DFT results

## NiCu7 (space group Cmmm, #65)
PBE results
cell length a: 5.139 Å
unit cell dimension b: 7.196 Å
length of lattice vector c: 5.139 Å
density: 8.800 g/cm³
average nearest-neighbor distance: 2.552 Å
shortest center-to-vertex distance in the Ni coordination polyhedron: 2.551 Å

## ordered ZnS0.5Se0.5 (space group P3m1, #156), at 2 gigapascals
PBEsol results
cell length a: 3.845 Å
length of lattice vector c: 6.328 Å
density: 4.955 g/cm³
average nearest-neighbor distance: 2.331 Å
shortest center-to-vertex distance in the Zn coordination polyhedron: 2.300 Å
distance from zinc to the furthest atom in its first coordination sphere: 2.424 Å

## ordered Mn5FeIn0.5Ga1.5 (space group Pm, #6)
PBE results
cell length a: 4.682 Å
unit cell dimension b: 4.624 Å
length of lattice vector c: 9.328 Å
lattice parameter β (conventional cell): 90.40 deg

## NaAlAsI (space group Fmmm, #69), +1% equibiaxial strain in (010)
PBE results
cell length a: 6.981 Å
unit cell dimension b: 11.04 Å
length of lattice vector c: 11.83 Å
density: 3.667 g/cm³
average nearest-neighbor distance: 2.778 Å
shortest center-to-vertex distance in the Na coordination polyhedron: 3.395 Å

## ThGa2 (space group P6/mmm), -0.75% biaxial strain in the (0001) plane
PBEsol results
cell length a: 4.188 Å
length of lattice vector c: 4.224 Å
density: 9.613 g/cm³
average nearest-neighbor distance: 2.682 Å
shortest center-to-vertex distance in the Ga coordination polyhedron: 2.418 Å
distance from gallium to the furthest atom in its first coordination sphere: 2.418 Å
measured: unstrained ThGa2 (P6/mmm): a = 4.249, c = 4.253 Å (diffraction)

## CrReS6 (space group P4/m, #83), at 5 gigapascals
PBEsol results
cell length a: 5.746 Å
length of lattice vector c: 4.414 Å
density: 4.907 g/cm³
average nearest-neighbor distance: 2.134 Å
shortest center-to-vertex distance in the Re coordination polyhedron: 2.207 Å
distance from rhenium to the furthest atom in its first coordination sphere: 2.311 Å

## LuRhCo (space group Imma), -1.5% biaxial strain in the (001) plane
PBEsol results
cell length a: 4.800 Å
unit cell dimension b: 5.181 Å
length of lattice vector c: 7.276 Å
density: 12.36 g/cm³
average nearest-neighbor distance: 2.600 Å
shortest center-to-vertex distance in the Rh coordination polyhedron: 2.535 Å

## 3R-MoS2 (space group R3m), -1% uniaxial strain along [0001]
PBE+D3(BJ) results
cell length a: 3.154 Å
length of lattice vector c: 17.78 Å
density: 5.207 g/cm³
average nearest-neighbor distance: 2.398 Å
shortest center-to-vertex distance in the S coordination polyhedron: 2.398 Å
distance from sulfur to the furthest atom in its first coordination sphere: 2.399 Å
measured: unstrained MoS2 (3R, R3m): density 5.0098 g/cm³ (single crystal); unstrained MoS2 (molybdenite-3R, R3m): a = 3.16, c = 18.45 Å

## Ga3V3N8 (space group Pm, #6)
PBEsol results
cell length a: 7.708 Å
unit cell dimension b: 3.185 Å
length of lattice vector c: 7.961 Å
density: 4.516 g/cm³
average nearest-neighbor distance: 1.821 Å
lattice parameter β (conventional cell): 116.9 deg

## Si2C3 (space group Imma), at 3 GPa
PBEsol results
cell length a: 2.570 Å
unit cell dimension b: 2.926 Å
length of lattice vector c: 24.34 Å
density: 3.345 g/cm³
average nearest-neighbor distance: 1.679 Å
shortest center-to-vertex distance in the C coordination polyhedron: 1.529 Å

## PtNi3Al4 (space group Pm), +1% uniaxial strain along [010]
PBEsol results
cell length a: 5.053 Å
unit cell dimension b: 3.963 Å
length of lattice vector c: 5.316 Å
density: 7.806 g/cm³
average nearest-neighbor distance: 2.432 Å
shortest center-to-vertex distance in the Al coordination polyhedron: 2.389 Å

## AgCo2Al6 (space group P4/mmm, #123), at 4 gigapascals
PBE results
cell length a: 4.124 Å
length of lattice vector c: 8.351 Å
density: 4.532 g/cm³
average nearest-neighbor distance: 2.444 Å
average distance from the Ag site to its 10 nearest neighbors: 2.646 Å

## ordered GeS0.4Se0.6 (space group Immm, #71), at 1 gigapascals
PBEsol results
cell length a: 3.846 Å
unit cell dimension b: 5.448 Å
length of lattice vector c: 19.24 Å
density: 5.471 g/cm³
average nearest-neighbor distance: 2.698 Å
shortest center-to-vertex distance in the S coordination polyhedron: 2.665 Å

## AuCuSb (space group Pmm2, #25), -1% equibiaxial strain in (001)
PBEsol results
cell length a: 4.011 Å
unit cell dimension b: 4.168 Å
length of lattice vector c: 6.535 Å
density: 11.62 g/cm³
average nearest-neighbor distance: 2.677 Å
shortest center-to-vertex distance in the Au coordination polyhedron: 2.626 Å

## Al3AsSb2 (space group Imm2, #44)
LDA results
cell length a: 4.223 Å
unit cell dimension b: 12.66 Å
length of lattice vector c: 5.956 Å
density: 4.166 g/cm³
average nearest-neighbor distance: 2.520 Å
shortest center-to-vertex distance in the Sb coordination polyhedron: 2.633 Å

## fcc calcium (space group Fm-3m, #225)
PBE results
cell length a: 5.527 Å
density: 1.577 g/cm³
average nearest-neighbor distance: 3.908 Å
shortest center-to-vertex distance in the Ca coordination polyhedron: 3.908 Å
distance from calcium to the furthest atom in its first coordination sphere: 3.908 Å
measured: a = 5.582 Å (fcc), density 1.55 g/cm³ (fc cubic, 293 K)

## Fe2CoNi (space group P4mm, #99), uniaxial strain ∥ [110]: +3%
PBEsol results
cell length a: 2.931 Å
length of lattice vector c: 15.55 Å
density: 8.559 g/cm³
average nearest-neighbor distance: 2.416 Å
shortest center-to-vertex distance in the Fe coordination polyhedron: 2.403 Å
distance from iron to the furthest atom in its first coordination sphere: 2.931 Å

## Hg2ClI (space group I4mm), +2% uniaxial strain along [110]
r2SCAN+D3(BJ) results
cell length a: 4.802 Å
length of lattice vector c: 11.30 Å
density: 7.184 g/cm³
average nearest-neighbor distance: 2.562 Å
shortest center-to-vertex distance in the I coordination polyhedron: 2.719 Å
distance from iodine to the furthest atom in its first coordination sphere: 2.719 Å

## Ba4Ni6MoO16 (space group Fmm2, #42)
PBE+U results
cell length a: 14.12 Å
unit cell dimension b: 14.12 Å
length of lattice vector c: 9.997 Å

## ordered Sn0.5Si2.5Ge2C (space group Pm, #6), -1% equibiaxial strain in (001)
PBEsol results
cell length a: 7.330 Å
unit cell dimension b: 3.024 Å
length of lattice vector c: 9.458 Å
density: 4.556 g/cm³
average nearest-neighbor distance: 2.150 Å
shortest center-to-vertex distance in the Si coordination polyhedron: 1.851 Å

## Ti2NbTa2C5 (space group R3m), at 4.5 GPa
r2SCAN results
cell length a: 3.114 Å
length of lattice vector c: 38.04 Å
density: 9.519 g/cm³
average nearest-neighbor distance: 2.193 Å
shortest center-to-vertex distance in the Ta coordination polyhedron: 2.199 Å
distance from tantalum to the furthest atom in its first coordination sphere: 2.220 Å

## Mn4HgGaO7 (space group P6_3/mmc, #194)
PBE+U results
cell length a: 3.479 Å
length of lattice vector c: 34.07 Å

## ordered Ge0.5Sn0.5O2 (space group P-3m1, #164), at 2 gigapascals
PBE results
cell length a: 5.840 Å
length of lattice vector c: 9.949 Å
density: 2.885 g/cm³
average nearest-neighbor distance: 1.799 Å

## Gd2EuO3 (space group Imm2), +1.5% uniaxial strain along [100]
PBE results
cell length a: 3.888 Å
unit cell dimension b: 11.47 Å
length of lattice vector c: 5.378 Å
density: 7.126 g/cm³
average nearest-neighbor distance: 2.309 Å
shortest center-to-vertex distance in the Gd coordination polyhedron: 2.275 Å